Simulation summary

## In2O (Pn-3m), at 2 GPa
PET-OMat-S (machine-learned potential) results
wavenumber of the lowest-lying optical phonon at the Brillouin zone centre (negative if imaginary): -89.08 1/cm

## cinnabar (HgS) (P3_221), -0.75% biaxial strain in the (10-10) plane
PBE+D3(BJ) results
lattice parameter c: 9.439 Å
mass density: 8.181 g cm⁻³
nearest-neighbor distance averaged over all atoms: 2.410 Å
min. S–1NN distance: 2.409 Å
longest S–neighbour distance in the first coordination sphere: 2.412 Å
out-of-plane strain ε⊥ for the (10-10) orientation: 0.657 %
observed: unstrained HgS (alpha, P3121): density 8.1 g/cm³ (298 K); unstrained HgS (cinnabar, P3121): a = 4.14, c = 9.49 Å

## Hf3ZrO8 (Amm2), +1.6% biaxial strain in the (100) plane, other dimensions held
r2SCAN results
mean in-plane stress σ∥ (positive = tensile): 6.110 GPa

## MoCrSi2S2 (P2/m)
PBEsol results
remark: not the ground state
N(E) within ~0.2 eV of EF: 0.667 states/eV per atom
DOS spin polarization near EF: 19.52 %
largest local magnetic moment (spin contribution): 0.893 Bohr magnetons

## HfTaNi6 (P-6m2), -1% biaxial strain in the (11-20) plane
PBEsol results
computed electronic band gap: 0.00 eV

## Ta5Ge3 (I4/mcm), +2.4% biaxial strain in the (001) plane
PBE results
N(E) within ~0.4 eV of EF: 0.393 states/eV per atom

## Sc2AlInN4 (Pmm2), -2.4% biaxial strain in the (001) plane, other dimensions held
SevenNet-l3i5 (machine-learned potential) results
strain energy Es: 19.89 meV atom⁻¹
mean in-plane stress σ∥ (positive = tensile): -12.40 GPa

## NiClI, atomically thin sheet
HSE03 results
net magnetization: 0.67 μ_B/atom

## Pt2Ni2GeSi3 (Pm)
LDA results
N(E) within ~0.2 eV of EF: 0.340 states/eV per atom

## SnO (Pmn2_1)
HSE06 results
computed electronic band gap: 2.15 eV
observed: SnO (P4/nmm): band gap 0.7 eV

## Ge2Sc2Te5 (P-3m1), -1% biaxial strain in the (0001) plane
rev-vdW-DF2 results
length of lattice vector a: 4.129 Å
lattice parameter c: 17.18 Å
mass density: 5.716 g cm⁻³
nearest-neighbor distance averaged over all atoms: 2.906 Å
min. Ge–1NN distance: 2.952 Å
longest Ge–neighbour distance in the first coordination sphere: 2.979 Å

## Zr3Ge3N8 (R3)
LDA results
remark: doubtful: it includes the strain energy of another functional's geometry
E_f: -1.11 eV atom⁻¹

## wurtzite ZnO
GW (G0W0@PBEsol) results
computed Eg (direct): 2.049 eV
observed: band gap 3.37 eV (powder, 10 K, photoluminescence)

## H4ScNF4 (I4/mcm)
r2SCAN+D3(BJ) results
mass density: 2.329 g cm⁻³
nearest-neighbor distance averaged over all atoms: 1.511 Å
min. Sc–1NN distance: 1.983 Å
longest Sc–neighbour distance in the first coordination sphere: 2.020 Å

## AgCrZrSe4 (P2/m)
SevenNet-l3i5 (machine-learned potential) results
average volume per atom: 23.8 A^3/atom

## RbCuAlN2 (P-4m2), +1% biaxial strain in the (001) plane
PBE results
net magnetization: 0.11 μ_B/atom

## Ti2Pd2AlP (R3m)
LDA results
orientationally averaged effective hole mass (harmonic average): 0.707 m₀

## C15 TaV2
PBEsol results
N(E) within ~0.2 eV of EF: 1.292 states/eV per atom

## Ta3Pt3Ge2Si (P-6)
MACE-MPA-0 (machine-learned potential) results
B0: 224 GPa

## ZnSnO3 (C2/m)
PBE+D3 results
remark: doubtful: it includes the strain energy of another functional's geometry
E_f: -1.58 eV atom⁻¹

## Ge2Au2Te5 (P-3m1), P-3m1 order with 29% unlike pairs
vdW-DF-cx results
computed electronic band gap: 0.00 eV

## Zn2Al3InSe8 (C2)
PBE results
remark: doubtful
orientationally averaged effective hole mass (harmonic average): 0.352 m₀

## ordered Co2Ge0.5Sn0.5 (P-6m2), at 7.5 GPa
WC results
N(E) within ~0.2 eV of EF: 1.198 states/eV per atom

## MoReSe4, atomically thin sheet
PBE results
workfunction: 4.27 eV